DFT results

SbClBr₂ in P1, no. 1 by rVV10 (remark: doubtful: it relaxed to a cell whose proportions differ from the given one's by over 8%) => wavenumber of the lowest-lying optical phonon at the Brillouin zone centre (negative if imaginary) 40.35 cm-1
Hg₃MgS₂Se₂ in R3̄m, no. 166 by PET-OMAD-S (machine-learned potential) => atomic volume 20.8 A^3/atom
ordered Mg₀.₇₅Cd₀.₂₅O in Pmm2, no. 25 by DFT (PBEsol) => wavenumber of the lowest-lying optical phonon at the Brillouin zone centre (negative if imaginary) 67.02 cm-1
SnCuLiMgSe₄ in I4̄, no. 82 by DFT (PBEsol) => B0 45 GPa
Ga₂NiRhCa in I4̄m2, no. 119 by HSE06 hybrid DFT => wavenumber of the lowest-lying optical phonon at the Brillouin zone centre (negative if imaginary) 117.0 cm-1
MgY2GeO6 in R-3 by DFT (PBEsol) => electron effective mass 0.52 m_e
ZnAg₂O₄ in I4₁/a, no. 88 by DFT (PBEsol) => enthalpy of formation -0.40 eV atom⁻¹
2H-SiC in P6₃mc, no. 186, under uniaxial strain of -0.5% in the [112̄0] direction by HSE06 hybrid DFT => calculated band gap 3.15 eV [experiment: unstrained SiC (2H, P63mc): band gap = 3.2 eV]
Al₄GaInAs₆ in P3m1, no. 156 by r²SCAN+D3(BJ) => calculated direct band gap 0.994 eV
AlCaSi in I4₁md, no. 109 by DFT (PBEsol) => density of states N(E) averaged over approximately EF ± 0.2 eV 0.361 states/eV per atom, Voigt–Reuss–Hill shear modulus 43.95 GPa, Young's modulus (Voigt–Reuss–Hill average) 107.3 GPa, elastic constant C11 110.0 GPa, elastic constant C12 27.75 GPa, elastic constant C13 38.50 GPa
CaLaRhCu in Amm2 by r2SCAN meta-GGA => vt (polycrystal) 1.973 km/s, θD from elastic constants 229.6 K
Sn3STe5 in R3 by rVV10 => calculated density 6.061 g/cm3, mean NN distance 2.924 angstrom, unit-cell edge length a 7.526 angstrom, unit-cell parameter c 17.20 angstrom, mean bond length at the Te site for 3-fold coordination 3.123 angstrom
RaLi₄Sb₂ in R3̄m, no. 166, +0.5% isotropic strain within the (0001) plane by HSEsol => calculated direct band gap 1.569 eV, strain energy per atom 0.337 meV/atom, average in-plane stress (σxx + σyy)/2 (tensile > 0) 0.417 GPa
AuBa₂P in Fm3̄m, no. 225 by PBEsol+D3 (remark: without LO-TO splitting) => ω_max(Γ) 153 cm-1
wurtzite ZnO in P6₃mc, no. 186, strained +4.5% in shear between [11̄00] and [112̄0] by r2SCAN meta-GGA (remark: without LO-TO splitting) => ω_max(Γ) 543 cm-1 [experiment: unstrained ZnO (P63mc): highest zone-centre phonon = 551.7 cm⁻¹ (single crystal, 10 K, inelastic neutron scattering)]
ZrNa₂O₃ in Cmmm, no. 65 by HSE12 => calculated direct band gap 5.758 eV
GaMg₂CsSe₄ in I4̄2m, no. 121 by PET-OMAD-S (machine-learned potential) (remark: without LO-TO splitting) => ω_max(Γ) 244 cm-1
SnCdAu₂S₃Te in Cm, no. 8 by BEEF-vdW => density of states N(E) averaged over approximately EF ± 0.2 eV 0.099 states/eV per atom
CuNiRhHf in Pmmm, no. 47, +0.8% isotropic strain within the (001) plane by HSE06 hybrid DFT => calculated band gap 0.00 eV
MoMgO₄ in C2/c, no. 15 by MS1 => electron effective mass 2.55 m_e
BiSbV₂O₈ in P2, no. 3, +1.5% isotropic strain within the (100) plane by DFT (PBEsol) => static dielectric constant 20.6
LuNi4In in F-43m by r2SCAN meta-GGA => calculated density 10.51 g/cm3, mean NN distance 2.577 angstrom, unit-cell edge length a 6.921 angstrom, mean distance d_avg of the 6 nearest atoms from the Ni site 2.447 angstrom [experiment: a = 6.997 Å (MgCu4Sn type)]
Pb₂SrF₆ in Immm, no. 71 by HSE06 hybrid DFT => calculated direct band gap 6.247 eV
TiRu2Ge in Fm-3m, +5.4% shear strain between [110] and [001] by HSE06 hybrid DFT => wavenumber of the lowest-lying optical phonon at the Brillouin zone centre (negative if imaginary) 187.2 cm-1
Cs₂GeCl₅I in I4mm, no. 107 by DFT (PBEsol) => enthalpy of formation -1.41 eV atom⁻¹
CuAuV₄C₂ in P6̄m2, no. 187 by DFT (PBEsol) => calculated band gap 0.00 eV
LuZnSn2 in P4/nmm by PBEsol+U+SOC => density of states N(E) averaged over approximately EF ± 0.2 eV 0.409 states/eV per atom
Al₇AgLa₂ in P4mm, no. 99 by HISS => B0 79 GPa
BaSrCl4 in R-3m by rev-vdW-DF2 => calculated band gap 4.99 eV
Cu₂Cs₂SSe in Amm2, no. 38 by TASK (remark: doubtful) => hole effective mass (harmonic mean over directions) 0.691 m_e
stannite SnHgCu₂Te₄, +1.5% isotropic strain within the (001) plane by r²SCAN0 => calculated direct band gap 1.188 eV, strain energy per atom 2.840 meV/atom, average in-plane stress (σxx + σyy)/2 (tensile > 0) 0.969 GPa
CdPb₃Te₄ in Cmmm, no. 65 by DFT (PBEsol) => atomic volume 31.7 A^3/atom